Computed values

Crystal	Symmetry	Method	Remark	Enthalpy of formation [eV/atom]	measured
AgCuSn4	P4/mmm	r2SCAN	-	0.11	-
CdZn3SSe3	No. 156	r2SCAN+D4	-	-0.83	-
ScZrRuCu	No. 99	rev-vdW-DF2	doubtful: it includes the strain energy of another functional's geometry	-0.44	-
TaRu3In2	No. 123	r2SCAN+SOC	-	-0.29	-
Ti2BC	Amm2	rev-vdW-DF2	-	-0.78	-
Cd2InPN4	No. 31	PBEsol	-	-0.15	-
V4MoAl	No. 123	OFR2	-	-0.13	-
Cs3La3TeS5	No. 8	MACE-MPA-0 (machine-learned potential)	-	-1.80	-
Ag2AuTlTiSe4	No. 111	mBEEF	-	-0.53	-
CuInPd	No. 11	PBEsol	-	-0.30	-
BaInGe	No. 156	BEEF-vdW	-	-0.48	-
BaCu2O4	No. 88	PBEsol	-	-1.28	-
GePb4C	No. 8	PET-OMAD-S (machine-learned potential)	doubtful: it relaxed to a cell whose proportions differ from the given one's by over 8%	0.60	-
PNO	No. 81	LAK	doubtful: it includes the strain energy of another functional's geometry	-1.25	PNO (alloy, I-42d): formation enthalpy = -371.7 kJ/mol (298 K, high-temperature solution calorimetry in sodium molybdate melt)
Ba2GaNbO6	No. 225	HSE06	doubtful: it includes the strain energy of another functional's geometry	-2.75	-
Nb6NiAu	No. 200	SevenNet-l3i5 (machine-learned potential)	-	-0.05	-
Ti3Rh	No. 225	PBEsol	not the ground state	-0.37	-
SrAuSF	No. 129	r2SCAN+SOC	-	-2.09	-
Cs2RbPF6	No. 225	PBEsol	-	-2.46	-
NaSrGaF6	P312	r2SCAN	-	-3.40	-
InGaSbAs	No. 156	PBEsol	-	-0.10	-
TiCrN	No. 129	optB86b-vdW	-	-1.27	-
TiHfSSe3	No. 156	LDA	doubtful: it includes the strain energy of another functional's geometry	-1.37	-
InScAl3Sb5	No. 44	PET-OMat-S (machine-learned potential)	-	-0.17	-